Calculated properties

InGaSeTe (space group P1) by HSE06+D3 → computed E_gap 1.03 eV
NaMoGa2F6 (space group Fm-3m) by PBEsol+SOC → net magnetic moment μ 0.30 μB/atom
ZrSc2Pt3Pd3In3 (space group Imm2) by MACE-MPA-0 (machine-learned potential) → B_0 122 GPa
stannite Cu2HgGeTe4 by SevenNet-0 (machine-learned potential) → wavenumber of the lowest-lying optical phonon at the Brillouin zone centre (negative if imaginary) 38.03 cm⁻¹
Cs3RbPd2Te4 (space group C2) by r²SCAN → mean atomic volume 38.2 Å³ per atom
Sr3CaAu2Sb2 (space group P-4m2) by PBEsol → formation energy per atom -0.90 eV atom⁻¹
KGaO2 (space group P63/mmc) by HSE06 → computed E_gap 5.01 eV
Mg2PbGePAs3 (space group P1) by WC → electron effective mass m* 0.04 m_0
In2Al2N3Sb (space group Pm), +3% biaxial strain in the (100) plane by r²SCAN (remark: without LO-TO splitting) → highest optical phonon frequency at Γ 692 cm⁻¹
KRbIn2As2O (space group Cm) by r²SCAN → highest zone-center phonon frequency of the computed cell 582.9 cm⁻¹, enthalpy of mixing ΔH_mix from the C2/m end members Rb2In2As2O and K2In2As2O 1.778 meV per atom
LiNO2 (space group Amm2) by r²SCAN → computed E_gap 1.26 eV
Ti2Pt2GeSn (space group R3m) by PBEsol (remark: doubtful) → relative permittivity ε_r (electronic contribution, averaged over directions) 19.82, n_∞ (orientational average) 4.452
hexagonal-diamond Ge (space group P63/mmc) by GFN1-xTB (tight binding) → mean atomic volume 24.3 Å³ per atom; vs measured: Ge (Fd-3m): volume = 22.64 Å³/atom (298 K, diffraction)
TiIrPdCu (space group F-43m) by r²SCAN → DOS within ~0.2 eV of E_F 0.299 states/eV per atom, ⟨v_F⟩ 4.187 10⁵ m/s
Cd6SeSTe4 (space group C2) by HSE06 → formation energy per atom -0.52 eV atom⁻¹
Sn2Si2Ge3C (space group Cmm2) by PET-MAD-S 1.6 (machine-learned potential) → isotropic aggregate V_P 5.150 km/s, polycrystalline transverse sound velocity 2.845 km/s, θ_D from the mean sound velocity 340.8 K
Hf3TiO8 (space group C2/m), -0.8% biaxial strain in the (001) plane by r2SCAN+D3(BJ) → static relative permittivity 55.5
In4GaP2As3 (space group R3m) by PBEsol → wavenumber of the lowest-lying optical phonon at the Brillouin zone centre (negative if imaginary) 32.85 cm⁻¹, Tr(κ_L)/3 at 300 K 18.63 W/m-K, basal-plane (⊥ c) lattice thermal conductivity at T = 300 K 19.49 W/m-K, Tr(κ_L)/3 at 300 K with zero isotopic mass variance 18.71 W/m-K
rock-salt SrSe (space group Fm-3m), -2.4% biaxial strain in the (001) plane by PBEsol on HSE06 bands with spin–orbit coupling → direction-averaged μ_e at 300 K 56.87 cm²/Vs, μ_n (∥ strain plane, avg., 300 K) 56.63 cm²/Vs, μ_e,⊥(300 K) along the strain-plane normal 57.36 cm²/Vs
Li2AgIn (space group F-43m) by HSE06 → mean atomic volume 17.8 Å³ per atom; vs measured: volume = 17.74 Å³/atom (diffraction)
NdFe2Si2 (space group I4/mmm) by SevenNet-l3i5 (machine-learned potential) → wavenumber of the lowest-lying optical phonon at the Brillouin zone centre (negative if imaginary) 123.1 cm⁻¹
Cs2P2SO5 (space group Imm2) by SevenNet-l3i5 (machine-learned potential) → formation energy per atom -1.92 eV atom⁻¹
ScTiO (space group P4/nmm) by HSE06 → mean atomic volume 13.2 Å³ per atom
Sr4PbS5 (space group I4/mmm) by PET-OMAD-S (machine-learned potential) → mean atomic volume 26.5 Å³ per atom